{"compound": "LiTiMnH6", "space_group": "P63mc", "system": "no spin", "method": "r²SCAN", "calculated direct band gap [eV]": 1.13}
{"compound": "LiBaBi intermetallic", "space_group": "P-62m", "method": "HSE", "calculated direct band gap [eV]": 1.02}
{"compound": "potassium manganese chromium telluride (KMnCrTe2)", "space_group": "Cccm", "method": "r²SCAN", "calculated direct band gap [eV]": 1.31}
{"compound": "rubidium barium ruthenium oxide (RbBaRuO4)", "space_group": "P4/nmm", "method": "r²SCAN", "calculated direct band gap [eV]": 0.36}
{"compound": "BC8N", "space_group": "Imm2", "method": "r2SCANh", "calculated direct band gap [eV]": 2.04, "density [g/cm^3]": 3.52, "signed distance to the hull of all other phases (positive above) [meV atom⁻¹]": 315}
{"compound": "β-O7Si2Y2", "space_group": "C2/m", "method": "HSE", "calculated direct band gap [eV]": 6.63, "density [g/cm^3]": 4.01, "signed distance to the hull of all other phases (positive above) [meV atom⁻¹]": -21, "observed": "density = 4.02 g/cm³ (β, theoretical (X-ray) density)"}
{"compound": "Cs4FeS5", "space_group": "P-1", "method": "r2SCAN+rVV10", "calculated direct band gap [eV]": 0.30}
{"compound": "Zn(NO3)2", "space_group": "R-3", "method": "HSE", "calculated direct band gap [eV]": 5.19}
{"compound": "CuHgITe", "space_group": "Pmma", "method": "HSE", "calculated direct band gap [eV]": 1.93}
{"compound": "MgAl2SiN4", "space_group": "Pc", "method": "HSE", "calculated direct band gap [eV]": 5.47}
{"compound": "calcium osmium hydride (Ca3OsH6)", "space_group": "Cmc21", "method": "r²SCAN", "calculated direct band gap [eV]": 0.50}
{"compound": "In2Se3", "space_group": "R3m", "method": "HSE", "calculated direct band gap [eV]": 1.51, "observed": "band gap = 1.42 eV (alpha, 3R rhombohedral, single crystal, UV-vis absorption)"}
{"compound": "barium hafnium chloride (BaHfCl6)", "space_group": "R-3", "method": "GGA-PBE", "calculated direct band gap [eV]": 4.21}
{"compound": "potassium protactinium fluoride (KPaF6)", "space_group": "P-31c", "method": "HSE", "calculated direct band gap [eV]": 6.91}
{"compound": "potassium bismuth indium oxide (KBiIn2O6)", "space_group": "C2/m", "method": "HSE", "calculated direct band gap [eV]": 3.22}
{"compound": "manganese tantalum oxide (MnTaO4)", "space_group": "P2/c", "method": "r2SCAN+U", "calculated direct band gap [eV]": 1.17}
{"compound": "LiAuCl2", "space_group": "Ibam", "method": "HSE", "calculated direct band gap [eV]": 3.48}
{"compound": "OS2SnTh", "space_group": "P4/nmm", "method": "HSE", "calculated direct band gap [eV]": 1.43}
{"compound": "cubic perovskite CsF3Yb", "method": "PBE0", "calculated direct band gap [eV]": 2.56, "density [g/cm^3]": 6.01, "signed distance to the hull of all other phases (positive above) [meV atom⁻¹]": -15}
{"compound": "AgBi2Cl3O2", "space_group": "P4/nmm", "method": "r2SCAN+rVV10", "calculated direct band gap [eV]": 2.04}
{"compound": "CuGeInSe4", "space_group": "I-4", "method": "HSE", "calculated direct band gap [eV]": 1.74}
{"compound": "BS", "space_group": "R-3m", "method": "GGA-PBE", "calculated direct band gap [eV]": 3.39}
{"compound": "thallium copper bromide (Tl3Cu2Br5)", "space_group": "R32", "method": "HSE", "calculated direct band gap [eV]": 2.11}
{"compound": "CLiNO", "space_group": "Pca21", "method": "HSE", "calculated direct band gap [eV]": 7.96}